{"formula": "orthorhombic CsNC", "sg": "Amm2, orthorhombic", "case": "neutral nitrogen vacancy, 36-atom supercell, referenced to the pure elements", "xc": "PBEsol", "energy of formation [eV]": 5.4}
{"formula": "BaSrTi2O6", "sg": "Fm-3m", "xc": "MS2", "theoretical E_gap [eV]": 2.2, "expt.": "Ba0.5Sr0.5TiO3 (alloy, Pm-3m): optical gap = 3.2 eV (film, spin-coated at 8000 rpm on Si(100), annealed 850 C, reflectance Tauc plot)"}
{"formula": "monoclinic Ti2FeS2Se2", "sg": "C2/m, monoclinic", "xc": "MACE-MPA-0 (machine-learned potential)", "Hill shear modulus [GPa]": 50.97, "Young's modulus E in the Hill approximation [GPa]": 116.1, "VRH Poisson's ratio": 0.139, "longitudinal wave velocity of the polycrystalline aggregate [km/s]": 4.881, "transverse elastic wave velocity in the polycrystal [km/s]": 3.160, "Debye temperature from elastic constants [K]": 398.6}
{"formula": "trigonal Al2NP", "sg": "P3m1, trigonal", "xc": "r²SCAN", "V/N [Å³/atom]": 15}
{"formula": "Ti2PtZn", "sg": "P4mm", "xc": "PBE", "V/N [Å³/atom]": 16}
{"formula": "trigonal ordered ZrS0.5SeTe0.5", "sg": "P3m1, trigonal", "case": "phosphorus substituting for selenium (site 4 of 4), substitution level 1/12", "xc": "r2SCAN+D3(BJ)", "cell length a [Å]": 3.737, "unit-cell edge length c [Å]": 26.04, "⟨d⟩ from the doped site to its 3 NNs [Å]": 2.505, "change in average atomic volume [%]": 0.288}
{"formula": "rhombohedral ordered Sn0.5Ge0.5", "sg": "R-3m, rhombohedral", "xc": "PBEsol", "V/N [Å³/atom]": 29}
{"formula": "B1 LiCl", "xc": "r²SCAN", "V/N [Å³/atom]": 17, "expt.": "volume = 17.00 Å³/atom (diffraction)"}